* tetragonal SnCaF4 in P4/nmm: HSE06 calculated minimum direct band gap 4.62 eV, calculated E_g (with SOC) 4.46 eV
* GaSb (gallium(III) antimonide): r2SCAN calculated minimum direct band gap 0.39 eV; vs lab value: band gap 0.68 eV (300 K)
* tetragonal AlTcSi in I4mm: r2SCAN+rVV10 calculated minimum direct band gap 1.32 eV
* AgScS2 in R3m: HSE06+D3 calculated minimum direct band gap 2.94 eV, calculated E_g (with SOC) 2.05 eV, density ρ 4.51 g/cc, decomposition energy (negative if stable) 21 meV/atom
* orthorhombic AlCdAgTe3 in C222: r2SCANh calculated minimum direct band gap 1.73 eV, calculated E_g (with SOC) 1.53 eV, density ρ 5.44 g/cc, decomposition energy (negative if stable) 16 meV/atom
* monoclinic indium orthoniobate: HSE06 calculated minimum direct band gap 4.95 eV
* orthorhombic CaSc2O4 (calcium scandium oxide) in Pmmn: HSE06 calculated minimum direct band gap 5.34 eV
* MgSb2Te4 in R-3m: HSE06 calculated minimum direct band gap 0.77 eV
* monoclinic Sr2SiS4 in P2_1: r2SCANh calculated minimum direct band gap 4.33 eV, calculated E_g (with SOC) 4.14 eV, density ρ 3.19 g/cc, decomposition energy (negative if stable) -62 meV/atom; vs lab value: Sr2SiS4 (P21/m): optical gap 4.35 eV (roughly, the onset of absorption, at an unstated temperature, by diffuse reflectance, on a powder); Sr2SiS4 (monoclinic, P21/m): density 3.23 g/cm³ (X-ray density)
* trigonal Bi2SrO6 in P-31m: r2SCAN calculated minimum direct band gap 2.01 eV
* monoclinic ScRbP4O12 in C2/c: HSE06 calculated minimum direct band gap 6.74 eV
* monoclinic FeBa2O4 in P2_1/c: r2SCAN calculated minimum direct band gap 1.24 eV